Calculated properties

Experimentally, FeS2 (Pa-3) at ambient pressure has a thermal conductivity of 40 W/(m K) (polycrystal, 300 K). With PET-OMAD-S (machine-learned potential), we obtain for marcasite iron(II) disulfide (space group Pnnm) (at 15 gigapascals) a mean lattice thermal conductivity at 300 K of 104.6 W/(m K) and a mean lattice thermal conductivity at 300 K with a single isotope of each element of 112.6 W/(m K).
With PET-OMat-S (machine-learned potential), we obtain for rhombohedral aluminum carbide (uniaxial [0001] strain of +0.75%) a mean lattice thermal conductivity at 300 K of 22.41 W/(m K), a lattice thermal conductivity across the c axis at 300 K of 23.57 W/(m K), a lattice thermal conductivity along the c axis at 300 K of 20.08 W/(m K) and a mean lattice thermal conductivity at 300 K with a single isotope of each element of 22.45 W/(m K).